We ran r2SCAN+D3(BJ) on SbTeCl (space group P3m1) and found that its a is 4.151 Å and its unit-cell parameter c is 6.273 Å.

When substitutional Pt on the Pd site (PtPd) in SrMgPdAg (space group R3m) (1 in 8) is calculated with r2SCAN, the a is 4.614 Å, the unit-cell parameter c is 15.98 Å, the mean dopant–neighbour distance over the 10 closest atoms is 3.000 Å and the relative change in volume per atom is -0.236 %.

When Ge3Si6C (space group Imm2) is calculated with r2SCAN, the a is 3.732 Å, the unit-cell parameter b is 3.738 Å and the unit-cell parameter c is 26.57 Å.

We ran r2SCAN on substitutional Zr on the Sr site (ZrSr) in monostrontium ruthenate (SrRuO3) (space group I4/mcm) (1 in 8) and found that its a is 5.485 Å, its unit-cell parameter c is 7.967 Å, its mean dopant–neighbour distance over the 12 closest atoms is 2.582 Å and its relative change in volume per atom is -1.210 %.

When substitutional In on the Al site (InAl) in Ca2AlGeP (space group P-1) (1 in 6) is calculated with r2SCAN, the a is 4.225 Å, the unit-cell parameter b is 6.726 Å, the unit-cell parameter c is 8.527 Å, the mean dopant–neighbour distance over the 4 closest atoms is 2.691 Å and the relative change in volume per atom is 1.655 %.

When Te3Se4 (space group C2/m) is calculated with r2SCAN+D3(BJ), the a is 12.75 Å, the unit-cell parameter b is 3.868 Å and the unit-cell parameter c is 9.322 Å.

When PdCu4 (space group C2/m) is calculated with r2SCAN, the a is 8.146 Å, the unit-cell parameter b is 3.668 Å, the unit-cell parameter c is 5.763 Å, the crystal density is 9.815 g/cm3, the mean nearest-neighbor separation is 2.530 Å and the lattice angle β of the conventional cell is 134.9 °.

When Ta substituting for Zr (17-fold site) in Zr5CoSb3 (space group P63/mcm) (1 in 20) is calculated with r2SCAN, the a is 8.604 Å, the unit-cell parameter c is 5.758 Å, the mean dopant–neighbour distance over the 2 closest atoms is 2.466 Å and the relative change in volume per atom is -0.763 %.

As measured, Rb2TeI6 (P4/mnc) has a = 8.136, c = 11.81 Å. We ran HSE06 on tetragonal rubidium hexaiodotellurate(IV) and found that its a is 8.197 Å and its unit-cell parameter c is 12.32 Å.

When ZrCrAlC (space group P-6m2) is calculated with r2SCAN, the a is 3.132 Å and the unit-cell parameter c is 13.74 Å.

We ran r2SCAN on CaAuPb2 (space group P4/nmm) and found that its a is 4.757 Å, its unit-cell parameter c is 9.373 Å, its crystal density is 10.20 g/cm3, its mean nearest-neighbor separation is 3.127 Å and its average distance from Au to its 12 nearest neighbors is 3.164 Å.

We ran r2SCAN on Zr6CN2 (space group P-31m) and found that its a is 5.712 Å, its unit-cell parameter c is 5.322 Å, its crystal density is 6.485 g/cm3, its mean nearest-neighbor separation is 2.285 Å and its separation of the closest pair of atoms is 2.283 Å.

When Ge substituting for Zn in spinel ZnGa2O4 (space group Fd-3m) (1 in 4) is calculated with r2SCAN, the a is 8.410 Å, the mean dopant–neighbour distance over the 4 closest atoms is 2.097 Å and the relative change in volume per atom is 2.989 %.

When substitutional Zn on the Al site (ZnAl) in Sc3AlO (space group Pm-3m) (1 in 8) is calculated with r2SCAN, the a is 4.368 Å, the mean dopant–neighbour distance over the 12 closest atoms is 3.087 Å and the relative change in volume per atom is -0.232 %.

When substitutional As on the Ge site (AsGe) (next to 1 Si and 3 Sn) in Sn7Ge2Si5 (space group R3m) (1 in 6) is calculated with r2SCAN, the a is 4.277 Å, the unit-cell parameter c is 73.66 Å, the mean dopant–neighbour distance over the 4 closest atoms is 2.629 Å and the relative change in volume per atom is 0.506 %.

When HfPdNi (space group I4mm) is calculated with r2SCAN, the a is 3.288 Å, the unit-cell parameter c is 8.509 Å, the crystal density is 12.40 g/cm3, the mean nearest-neighbor separation is 2.691 Å and the separation of the closest pair of atoms is 2.659 Å.

We ran r2SCAN on Y substituting for Zr in ZrInSb2 (space group Amm2) (1 in 6) and found that its a is 4.355 Å, its unit-cell parameter b is 4.040 Å, its unit-cell parameter c is 11.61 Å, its mean dopant–neighbour distance over the 9 closest atoms is 3.210 Å and its relative change in volume per atom is 1.702 %.

Measurements on SiC (Cmc21) find a = 3.078, b = 5.335, c = 15.122 Å (orthorhombic 6O polytype, single crystal, single-crystal XRD, on the paper's own axes). Measurements on SiC (alpha, wurtzite, P63mc) find a density of 3.21 g/cm³ (300 K). When SiC (space group Cmc21) is calculated with r2SCAN, the a is 3.078 Å, the unit-cell parameter b is 5.330 Å, the unit-cell parameter c is 15.10 Å, the crystal density is 3.225 g/cm3, the mean nearest-neighbor separation is 1.884 Å and the average distance from Si to its 4 nearest neighbors is 1.886 Å.

When Bi substituting for Sn in SnTi3O7 (space group P21/m) (1 in 4) is calculated with r2SCAN, the a is 6.550 Å, the unit-cell parameter b is 3.792 Å, the unit-cell parameter c is 10.71 Å, the mean dopant–neighbour distance over the 5 closest atoms is 2.333 Å and the relative change in volume per atom is -0.106 %.

When Fe substituting for Co in HCoOCl (space group P63mc) (25% Fe) is calculated with r2SCAN, the a is 3.359 Å, the unit-cell parameter c is 10.34 Å, the mean dopant–neighbour distance over the 3 closest atoms is 2.119 Å and the relative change in volume per atom is 0.778 %.

We ran HSE06 on substitutional S on the O site (SO) (site 2 of 2) in MgIn2GeO6 (space group R3) (1 in 24) and found that its a is 5.289 Å, its unit-cell parameter c is 14.07 Å, its mean dopant–neighbour distance over the 4 closest atoms is 2.362 Å and its relative change in volume per atom is 3.683 %.

We ran r2SCAN on Zn2ScAs2 (space group P-3m1) and found that its a is 4.133 Å, its unit-cell parameter c is 6.394 Å, its crystal density is 5.714 g/cm3, its mean nearest-neighbor separation is 2.556 Å and its average distance from Zn to its 4 nearest neighbors is 2.501 Å.

When substitutional Zr on the Nb site (ZrNb) (site 1 of 5) in Nb14ZnSn (space group P4/mmm) (1 in 28) is calculated with r2SCAN, the a is 6.637 Å, the unit-cell parameter c is 6.598 Å, the mean dopant–neighbour distance over the 8 closest atoms is 2.851 Å and the relative change in volume per atom is 0.630 %.

When substitutional Cl on the B site (ClB) in AlB2-type titanium diboride (space group P6/mmm) (1 in 16) is calculated with r2SCAN, the a is 3.091 Å, the unit-cell parameter c is 3.258 Å, the mean dopant–neighbour distance over the 3 closest atoms is 2.056 Å and the relative change in volume per atom is 5.247 %.